First-principles data

r²SCAN predicts that an interstitial O atom (O<sub>i</sub>) in Nb<sub>3</sub>Sb (space group Pm-3n) has an O–host binding energy for a single guest atom of 2.29 eV, a partial atomic volume of a single added O atom of 11.3 Å³ and a M<sub>tot</sub>(host cell + one O atom) − M<sub>tot</sub>(host cell) of 0.00 μB.
r²SCAN gives the Th<sub>2</sub>La<sub>3</sub>Ge<sub>3</sub>(10-12) surface (space group P6<sub>3</sub>/mcm) a vacuum work function of 3.02 eV.
r²SCAN gives ZnNi<sub>4</sub>Fe<sub>3</sub> (space group P4/mmm) a modulus of rigidity (G) of 78 GPa and a modulus of elasticity of 205 GPa.
the study of adsorption in HSE06+D4 (starting from r2SCAN's structures) gives the (001) surface of Na2Zr9O6N6 (space group C2/m) an energy of adsorption of CO from the D4-corrected HSE06 hybrid functional of -0.39 eV.
r²SCAN predicts that LaMnTi2O6 (space group P42/nmc) has a bulk modulus B of 202 GPa.
r2SCAN+rVV10 gives AuNa<sub>2</sub> (space group I4/mcm) a V/N of 24.4 Å³/atom. Experimentally, it has a volume of 25.31 Å³/atom (diffraction).
the study of a defect (r2SCAN, against HSE06's band edges) gives N at the O position (N<sub>O</sub>) in Mg<sub>4</sub>B<sub>6</sub>O<sub>13</sub> (space group I-43m) a mid-gap defect formation energy in the most favourable chemical-potential limit of 2.66 eV.
r2SCAN+U predicts that Ag12Mo4O17 (space group R-3m) has a calculated band gap E<sub>g</sub> of 0.90 eV.
r2SCAN+U predicts that the TiNi<sub>4</sub>O<sub>6</sub>(103) surface (space group Fddd) has an E<sub>surf</sub> of 1.01 J m⁻².
r²SCAN predicts that Nb<sub>4</sub>O<sub>11</sub> (space group P1) has a calculated band gap E<sub>g</sub> of 2.05 eV.
r²SCAN predicts that MgBaSbF (space group P4/nmm) has a magnetic moment per atom of 0.00 μB/atom.
HSE predicts that Mg7RuMo16O56 (space group P1) (remark: the magnetic order is undecided) has a magnetic moment per atom of 0.03 μB/atom.
r²SCAN gives ZrBe<sub>4</sub>N<sub>4</sub> (space group C2/c) a magnetic moment per atom of 0.00 μB/atom.
r2SCAN+rVV10 predicts that the (11-20) surface of SiB6CP6 (space group R3m) has an E<sub>surf</sub> of 2.50 J m⁻².
r²SCAN predicts that Ni3SnGe (space group Pnma) has an E<sub>form</sub> of -0.24 eV per atom.
r2SCAN+rVV10 predicts that HgCd2S3 (space group Cc) has a magnetic moment per atom of 0.00 μB/atom.